First-principles data

At the PBE level, trigonal CoRh in P3m1, No. 156 shows a D(E) averaged from about 0.2 eV below to about 0.2 eV above E_F of 1.316 states/eV per atom, an electron spin polarization in an energy window around E_F of -17.09 % and a largest atomic spin magnetic moment of 1.819 μB.

According to RPBE, orthorhombic Ti2W5 in Fmmm, No. 69 (ε_[100] = -1%, uniaxial) has a D(E) averaged from about 0.2 eV below to about 0.2 eV above E_F of 0.826 states/eV per atom.

According to PBE+D4, B2 AuZn in Pm-3m (+3% shear strain between [001] and [110]) has a D(E) averaged from about 0.2 eV below to about 0.2 eV above E_F of 0.236 states/eV per atom, a mean magnitude of the group velocity on the Fermi surface of 15.04 10⁵ m/s, a strain energy E_s of 3.010 meV/atom and a shearing stress of 1.978 GPa.

According to r2SCAN, γ′-Ni3Al in Pm-3m, No. 221 has a D(E) averaged from about 0.2 eV below to about 0.2 eV above E_F of 0.543 states/eV per atom, a mean magnitude of the group velocity on the Fermi surface of 3.268 10⁵ m/s, an electron spin polarization in an energy window around E_F of -61.05 % and a largest atomic spin magnetic moment of 0.373 μB. Experiment gives it an ordered moment of 0.075 μB (cubic Cu3Au type (L1_2), for Ni, magnetisation).

At the PBE+D3(BJ) level, monoclinic Hf2P3I3 in Pm, No. 6 (+1.6% (001) biaxial strain) shows a D(E) averaged from about 0.2 eV below to about 0.2 eV above E_F of 0.180 states/eV per atom, a strain energy E_s of 2.730 meV/atom and a mean biaxial stress (tension positive) of 1.087 GPa.

According to WC, GaAl2 in I4/mmm (at 5 GPa) has a D(E) averaged from about 0.2 eV below to about 0.2 eV above E_F of 0.375 states/eV per atom.

According to r2SCAN, Ce2GaSb4As in I4mm (-3.6% biaxial strain in the (001) plane) has a D(E) averaged from about 0.2 eV below to about 0.2 eV above E_F of 1.021 states/eV per atom, a strain energy E_s of 24.10 meV/atom and a mean biaxial stress (tension positive) of -4.517 GPa.

At the RPBE level, Ti in P6/mmm shows a D(E) averaged from about 0.2 eV below to about 0.2 eV above E_F of 0.939 states/eV per atom and a mean magnitude of the group velocity on the Fermi surface of 2.140 10⁵ m/s.

According to r2SCAN, orthorhombic Zr3MoN2 in Imm2, No. 44 has a D(E) averaged from about 0.2 eV below to about 0.2 eV above E_F of 0.502 states/eV per atom.

According to PBE, trigonal TaNbMoP3 in P3m1, No. 156 (+2% (0001) biaxial strain, out-of-plane dimension fixed) has a D(E) averaged from about 0.2 eV below to about 0.2 eV above E_F of 0.385 states/eV per atom.

At the SCAN level, CuSrH3 in Pm-3m shows a D(E) averaged from about 0.2 eV below to about 0.2 eV above E_F of 0.049 states/eV per atom.

At the r2SCAN level, hexagonal MoP shows a D(E) averaged from about 0.2 eV below to about 0.2 eV above E_F of 0.379 states/eV per atom and a mean magnitude of the group velocity on the Fermi surface of 6.311 10⁵ m/s.

According to LDA, rock-salt TiN in Fm-3m, No. 225 (ε_[110] = -0.75%, uniaxial) has a D(E) averaged from about 0.2 eV below to about 0.2 eV above E_F of 0.385 states/eV per atom, a mean magnitude of the group velocity on the Fermi surface of 7.547 10⁵ m/s, a strain energy E_s of 0.787 meV/atom and a σ (uniaxial, tension positive) of -3.732 GPa.

According to TPSS, monoclinic Nb2CoCu in Pm, No. 6 has a D(E) averaged from about 0.2 eV below to about 0.2 eV above E_F of 0.973 states/eV per atom and a mean magnitude of the group velocity on the Fermi surface of 2.815 10⁵ m/s.

At the revPBE level, tetragonal CoSn2 in I4/mcm, No. 140 (+3% (001) biaxial strain) shows a D(E) averaged from about 0.2 eV below to about 0.2 eV above E_F of 0.499 states/eV per atom.

At the PBEsol level, monoclinic Au3Ag2Sn in C2/m, No. 12 (-1.2% (001) biaxial strain) shows a D(E) averaged from about 0.2 eV below to about 0.2 eV above E_F of 0.215 states/eV per atom and a mean biaxial stress (tension positive) of -3.065 GPa.

According to PW91, HfZr2CN2 in P3m1 has a D(E) averaged from about 0.2 eV below to about 0.2 eV above E_F of 0.292 states/eV per atom.

According to PBE, CoGe in Pm-3m has a D(E) averaged from about 0.2 eV below to about 0.2 eV above E_F of 0.439 states/eV per atom, a mean magnitude of the group velocity on the Fermi surface of 5.125 10⁵ m/s, an electron spin polarization in an energy window around E_F of -9.34 %, a largest atomic spin magnetic moment of 0.863 μB and a structural energy difference relative to the P213 form of 162.7 meV/atom.

According to r2SCAN, monoclinic PdNi3Sn4 in Pm, No. 6 has a D(E) averaged from about 0.2 eV below to about 0.2 eV above E_F of 0.271 states/eV per atom.

At the rev-vdW-DF2+U level, tetragonal Sr2CuO2Br2 in I4/mmm, No. 139 (uniaxial strain ∥ [001]: +2.25%, transverse dimensions constant) shows a D(E) averaged from about 0.2 eV below to about 0.2 eV above E_F of 0.119 states/eV per atom.

According to r2SCAN, tetragonal NaPb3 in P4/mmm, No. 123 (-0.75% (110) biaxial strain) (remark: doubtful) has a D(E) averaged from about 0.2 eV below to about 0.2 eV above E_F of 0.486 states/eV per atom, a mean magnitude of the group velocity on the Fermi surface of 5.878 10⁵ m/s and a strain energy E_s of 0.686 meV/atom.

At the PBE level, ZnMg in P4/mmm shows a D(E) averaged from about 0.2 eV below to about 0.2 eV above E_F of 0.331 states/eV per atom.

According to PBEsol, orthorhombic HfTa in Cmmm, No. 65 ([001], [010] shear strain component = +1.5%) has a D(E) averaged from about 0.2 eV below to about 0.2 eV above E_F of 1.692 states/eV per atom and a mean magnitude of the group velocity on the Fermi surface of 4.027 10⁵ m/s.

At the optB88-vdW level, trigonal MgCu2S2Se in P3m1, No. 156 shows a D(E) averaged from about 0.2 eV below to about 0.2 eV above E_F of 0.707 states/eV per atom.

At the WC level, tetragonal Ni2NCl in P-4m2, No. 115 shows a D(E) averaged from about 0.2 eV below to about 0.2 eV above E_F of 0.504 states/eV per atom and a mean magnitude of the group velocity on the Fermi surface of 1.447 10⁵ m/s.

At the LDA (VWN) level, a two-dimensional structure of NiBi2Te4 shows a D(E) averaged from about 0.2 eV below to about 0.2 eV above E_F of 0.691 states/eV per atom.

According to LDA, hexagonal BiSbAs2Cl2 in P-6m2, No. 187 has a D(E) averaged from about 0.2 eV below to about 0.2 eV above E_F of 0.537 states/eV per atom.

According to PBE, cubic Nb in Im-3m, No. 229 has a D(E) averaged from about 0.2 eV below to about 0.2 eV above E_F of 1.532 states/eV per atom, a mean magnitude of the group velocity on the Fermi surface of 5.530 10⁵ m/s, a Voigt–Reuss–Hill shear modulus of 31.52 GPa, a Young's modulus E in the Hill approximation of 89.12 GPa, an elastic stiffness c11 of 252.2 GPa and an elastic stiffness c12 of 131.8 GPa. In experiments on it, the shear modulus is 37.5 GPa (bcc, polycrystal, 298 K, commercial purity), the Young's modulus is 105 GPa (bcc), the C11 is 246 GPa (cubic, single crystal, 298 K) and the C12 is 134.5 GPa (bcc).

According to PBE, rhombohedral AgCu3Ni2Sn2 in R3m, No. 160 has a D(E) averaged from about 0.2 eV below to about 0.2 eV above E_F of 0.414 states/eV per atom.

According to r2SCAN+rVV10, NbPtS2Se2 in C2/m (on the lattice of TiPtS2Se2) has a D(E) averaged from about 0.2 eV below to about 0.2 eV above E_F of 0.569 states/eV per atom.

According to revTPSS, rock-salt ZrN in Fm-3m, No. 225 has a D(E) averaged from about 0.2 eV below to about 0.2 eV above E_F of 0.334 states/eV per atom and a mean magnitude of the group velocity on the Fermi surface of 10.18 10⁵ m/s.

According to r2SCAN, rhombohedral ZnIn5 in R32, No. 155 (+1% (0001) biaxial strain) has a D(E) averaged from about 0.2 eV below to about 0.2 eV above E_F of 0.441 states/eV per atom and a mean biaxial stress (tension positive) of 0.705 GPa.